DFT results

hybrid DFT (HSE06) gives CuGeF4 [C2/c] (under an applied pressure of 9 GPa) a calculated energy band gap of 2.7 eV. DFT (r2SCAN) gives Ba3Zn2Pb2Ge2 [Cm] (using the Ba3Zn2Sn2Pb2 cell parameters) a density of states N(E) averaged over approximately EF ± 0.2 eV of 0.176 states/eV per atom. DFT (r2SCAN) predicts that Nb2Co2SiGe [P-4m2] (uniaxial [001] strain of -1.2%) has a cell volume per atom of 15 Å3/atom. DFT (PBEsol) gives TaNbSe5 [P4/nmm] a cell volume per atom of 29 Å3/atom. DFT (r2SCAN) predicts that phosphorus(III) fluoride (PF3) [Ama2] (under an applied pressure of 4 GPa) has a calculated energy band gap of 6.2 eV. HISS predicts that Fe2Co3PtNi2 [Cmmm] has a calculated energy band gap of 0.0 eV. hybrid DFT (HSE06) gives Ba2SrCaS4 [P-1] a calculated energy band gap of 3.1 eV. Measurements on C30H12O4 (P-1) find an optical gap of 2.2 eV (film, UV-vis absorption onset). optB86b-vdW predicts that C30H12O4 [P-1] (under an applied pressure of 8 GPa) has a calculated Eg (direct) of 1.229 eV. DFT (PBEsol) gives Zr4CoPdP2 [Pm] a cell volume per atom of 17 Å3/atom. DFT (LDA) predicts that Al4BN4Sb [R3m] (at 1 GPa) has a density of states N(E) averaged over approximately EF ± 0.2 eV of 0.119 states/eV per atom. DFT (PBEsol) gives CsKInBi [R3m] (remark: without LO-TO splitting) a highest phonon wavenumber at q = 0 (without LO–TO splitting) of 145 cm^-1. DFT (PBEsol) predicts that HfTiAg [I4mm] has a lowest Γ-point phonon frequency excluding acoustic modes (imaginary reported as negative) of 110.9 cm^-1. optPBE-vdW predicts that Ti2FePd9 [P4/mmm] has a magnetic moment of 0.4 μB/atom. SCAN+rVV10 gives AuH4WNTe4 [I-4] an enthalpy of formation of -0.1 eV/atom. PET-MAD-S 1.6 (machine-learned potential) predicts that Mg2Cd2HgTe5 [Cm] (+2% biaxial strain parallel to (001)) has a cell volume per atom of 35 Å3/atom. SevenNet-l3i5+D3(BJ) (machine-learned potential) predicts that MgCdGe2As4 [P1] has an enthalpy of formation of -0.1 eV/atom. DFT (LDA) predicts that Pt4Ni2Pd3 [Immm] has a density of states N(E) averaged over approximately EF ± 0.2 eV of 1.772 states/eV per atom, a spin polarisation of the electronic states near the Fermi level of -41.62 % and a highest spin magnetic moment among all atomic sites of 0.760 μ_B. PET-MAD-S 1.6 (machine-learned potential) predicts that CuIn3As2S2 [P-4m2] (remark: without LO-TO splitting) has a highest phonon wavenumber at q = 0 (without LO–TO splitting) of 305 cm^-1. PET-OMAD-S (machine-learned potential) predicts that Sc2Ni2Se7 [Fd-3m] has a cell volume per atom of 20 Å3/atom. DFT (PBEsol) predicts that Y2Pt3PdAl2 [P3m1] has a cell volume per atom of 18 Å3/atom. PET-OMat-S (machine-learned potential) gives CeFe2In3 [P6/mmm] a cell volume per atom of 21 Å3/atom. DFT (r2SCAN) predicts that tungsten diboride (WB2) [R-3m] has a density of states N(E) averaged over approximately EF ± 0.2 eV of 0.288 states/eV per atom. hybrid DFT (HSE06) predicts that BaPtAl2 [Cmcm] has a calculated energy band gap of 0.0 eV. rSCAN gives Fe3CoN4 [P-43m] a density of states N(E) averaged over approximately EF ± 0.2 eV of 0.434 states/eV per atom. DFT (r2SCAN) gives TaV2Ni6Zn3 [Cmmm] a cell volume per atom of 12 Å3/atom. PET-OMat-S (machine-learned potential) predicts that Ta5Al2C3 [R-3m] has a bulk modulus K of 205 GPa. optB86b-vdW gives BaCoC2O6 [R-3m] (NSP calculation) (remark: doubtful: it includes the strain energy of another functional's geometry) a total energy with respect to the ferromagnetically initialised solution of 602.1 meV per Co atom. PET-MAD-S 1.6 (machine-learned potential) predicts that BaAgAlF6 [P312] has a G_VRH of 13.82 GPa, a Young's modulus (Voigt–Reuss–Hill average) of 38.41 GPa, a C11 of 89.88 GPa, a C12 of 74.16 GPa, a C13 of 42.56 GPa and a C33 of 58.90 GPa. DFT (PBEsol) gives Mg7S5SeTe [R3m] an enthalpy of formation of -1.3 eV/atom. DFT (r2SCAN) gives AuAlSTe [I212121] (remark: doubtful) a hole effective mass mh* harmonically averaged over directions of 0.286 m_e. hybrid DFT (HSE06) gives Ti2IrAl5 [C2/m] a cell volume per atom of 15 Å3/atom. r²SCAN+rVV10 gives Mg2LaTaO6 [R-3] a cell volume per atom of 13 Å3/atom.